When W2B [I4/mcm] (uniaxially strained by -0.75% along [001]) is calculated with HSE06, the average volume per atom is 12.2 Å³/atom. In the lab, unstrained W2B (I4/mcm) shows a volume of 12.26 Å³/atom (diffraction).
We ran PET-OMat-S (machine-learned potential) on Ti5Fe [Cmmm] and found that its frequency of the lowest Γ-point optical mode (negative values denote imaginary frequencies) is 108.5 1/cm.
We ran PET-OMat-S+D3(BJ) (machine-learned potential) on C4H4Cl2HgN2O [P21/c] and found that its average volume per atom is 13.5 Å³/atom. As measured, C4H4Cl2HgN2O (P21/c) has a volume of 13.60 Å³/atom (295 K, diffraction).
We ran PET-OMat-S (machine-learned potential) on FePt3Pd3 [Cm] and found that its isotropic shear modulus μ (Hill approximation) is 69.68 GPa, its Hill Young's modulus EH is 183.6 GPa, its Poisson's ratio (Voigt–Reuss–Hill average) is 0.317, its longitudinal sound speed in the polycrystalline material is 4.099 km s⁻¹, its transverse elastic wave velocity in the polycrystal is 2.122 km s⁻¹ and its Debye temperature (elastic) is 288.5 K.
We ran r²SCAN on CuAlF6 [P3] and found that its density of states N(E) averaged over approximately EF ± 0.4 eV is 0.210 states/eV per atom, its spin polarisation near the Fermi level is -2.32 % and its largest atomic spin magnetic moment is 1.208 Bohr magnetons.
When CsRhS2 [R-3m] is calculated with PET-OMat-S (machine-learned potential), the average volume per atom is 22.8 Å³/atom.
When CoPt3 [C2/m] (parallel spins) is calculated with AM05, the average volume per atom is 14.0 Å³/atom. Experiment gives CoPt3 (Pm-3m) a volume of 14.06 Å³/atom (diffraction).
We ran HSE06+D3(BJ) on C18H12N2O2 [C2] (remark: doubtful: it includes the strain energy of another functional's geometry) and found that its ΔHf is 0.02 eV/atom.
When NaInSnF6 [P312] is calculated with HSE06 (remark: doubtful: it includes the strain energy of another functional's geometry), the ΔHf is -2.52 eV/atom.
When Lu3NbO7 [Cmcm] (on the lattice of La3NbO7) is calculated with DD-RSH-CAM+SOC, the calculated smallest direct gap is 5.474 eV. When unstrained Lu3NbO7 (alloy, Fm-3m) is measured, the band gap is 3.8 eV (absorption edge in optical transmission).
We ran HSE06 on Ti3Mo4 [I4/mmm] ((001) in-plane biaxial strain of -0.8%) and found that its density of states N(E) averaged over approximately EF ± 0.2 eV is 0.744 states/eV per atom, its ΔE vs. the undeformed cell is 2.096 meV atom⁻¹ and its average in-plane stress (tensile positive) is -2.953 GPa.
We ran r2SCAN0 on YAlN2 [C2/m] and found that its calculated band gap is 2.99 eV.
When GaN4 [C2/m] is calculated with PBEsol, the calculated band gap is 0.00 eV.
When C4Cl3CoO4Ge [R3] (at a pressure of 1.5 GPa) is calculated with r2SCAN+rVV10 (remark: doubtful), the hole effective mass mh* harmonically averaged over directions is 6.778 mₑ.
When Hf3V2Se9Te [P3m1] is calculated with PBEsol+DMFT, the calculated band gap is 0.00 eV.
When BaAuSn [P63/mmc] is calculated with r²SCAN, the density of states N(E) averaged over approximately EF ± 0.2 eV is 1.051 states/eV per atom.